cubic double perovskite Ba2UZnO6, under biaxial strain of +4.5% in the (001) plane | PBEsol+SOC | calculated smallest direct gap: 1.477 eV
CsSrBi in P4/nmm, at 2 GPa | HSEsol | calculated smallest direct gap: 1.535 eV | median energy of the optical transitions: 3.719 eV
calcium scandium oxide in Pnma, +4.5% uniaxial strain parallel to [010] | HSE | calculated smallest direct gap: 5.198 eV
YBiCu2Te4 in P2/m | evGW@r2SCAN | calculated smallest direct gap: 1.741 eV | median energy of the optical transitions: 3.544 eV
Ag2HfTeO6 in R3 | r²SCAN | calculated smallest direct gap: 1.177 eV
C6H6O7 in P212121, under 1.5 GPa pressure | TASK | calculated smallest direct gap: 5.366 eV
C7H8O2Te in P-1 | LDA | calculated smallest direct gap: 2.031 eV
villiaumite (sodium fluoride), +1.6% biaxial (001) strain at constant perpendicular cell length | HSE06@PBE | calculated smallest direct gap: 8.312 eV; vs measured: unstrained NaF (Fm-3m): band gap = 11.5 eV
K2NaLaF6 in I4/m, +0.75% biaxial strain in the (001) plane | M05 | calculated smallest direct gap: 9.219 eV
Sr4MgZnSb4 in Cm, under biaxial strain of -0.75% in the (001) plane | GW (G0W0 from PBEsol) | calculated smallest direct gap: 1.289 eV
bismuth indate in Pcca | GGA-PBEsol | calculated smallest direct gap: 1.350 eV
MgAl2O4 in R3m | LAK | calculated smallest direct gap: 5.942 eV
Mg2Ta2O7 in C2/m | WC | calculated smallest direct gap: 3.995 eV
Rb3Cs3Cd6AsP5 in P31m, -2.25% strain along [1-100], no Poisson relaxation | HSE | calculated smallest direct gap: 0.841 eV | energy relative to the unstrained cell: 5.000 meV/atom | uniaxial stress, positive in tension: -2.003 GPa
C6H14N4O4Te2 in P-1 | r2SCAN0 | calculated smallest direct gap: 3.591 eV
Hg3ZnSe3Te in Pmm2 | MN12-SX | calculated smallest direct gap: 0.166 eV
Cs2NaSbO4 in I-4, at 2 GPa | LDA | calculated smallest direct gap: 2.831 eV
zinc indium selenide in R3m, +3% biaxial (0001) strain at constant perpendicular cell length | HSE06+D3 | calculated smallest direct gap: 0.663 eV | energy relative to the unstrained cell: 16.96 meV/atom | mean in-plane stress, positive in tension: 3.383 GPa; vs measured: unstrained ZnIn2Se4 (alloy, I-42m): smallest direct gap = 1.82 eV
GaAl5SbAs5 in Pmm2, +1.5% shear strain between [100] and [010] | HSE | calculated smallest direct gap: 1.642 eV | hole mass (harmonic mean over directions): 0.287 m_e | energy relative to the unstrained cell: 0.482 meV/atom | shear stress: 0.453 GPa
BeMg3S2Se2 in R3m, -0.75% biaxial strain in the (10-10) plane | M05 | calculated smallest direct gap: 4.878 eV
InGa3Al3As7 in R3m, under biaxial strain of -2.25% in the (0001) plane | r2SCAN+D4 | calculated smallest direct gap: 0.980 eV
TiSnPtSe6 in R3, under 1 GPa pressure | HSEsol | calculated smallest direct gap: 0.910 eV
Au2AlGaO4 in R-3m, on the lattice of Ag2AlGaO4 | HSE | calculated smallest direct gap: 2.617 eV | shear modulus (Hill average): 71.77 GPa | Young's modulus (Hill average): 190.8 GPa | elastic constant C11: 300.8 GPa | elastic constant C12: 107.0 GPa | elastic constant C13: 101.7 GPa
Si2H2Cl4 in P21/c | HISS | calculated smallest direct gap: 6.406 eV
YZrNO2 in I212121, under 12 GPa pressure | r²SCAN | calculated smallest direct gap: 3.196 eV
Kr in Fm-3m, at 4 GPa | MS0 | calculated smallest direct gap: 8.756 eV; vs measured: Kr (solid, Fm-3m) at ambient pressure: band gap = 11.61 eV
Ga2Se2Te in I41md, under biaxial strain of -1.5% in the (001) plane | r2SCANh | calculated smallest direct gap: 2.636 eV
SnPtS4 in P-4m2, +1% uniaxial strain along [001] | r2SCANh | calculated smallest direct gap: 2.436 eV
Sb4Ta2O11 in P-1 | M05 | calculated smallest direct gap: 4.653 eV
BaCa3O4 in Cmmm, under 6 GPa pressure | HSE12s | calculated smallest direct gap: 4.482 eV
In3Al2Sb3As2 in Cm, under biaxial strain of +2% in the (001) plane | HSE | calculated smallest direct gap: 0.719 eV | energy relative to the unstrained cell: 7.445 meV/atom | mean in-plane stress, positive in tension: 1.843 GPa
CdHgZn2Te4 in Pm, +1.2% biaxial strain in the (001) plane | TASK | calculated smallest direct gap: 1.241 eV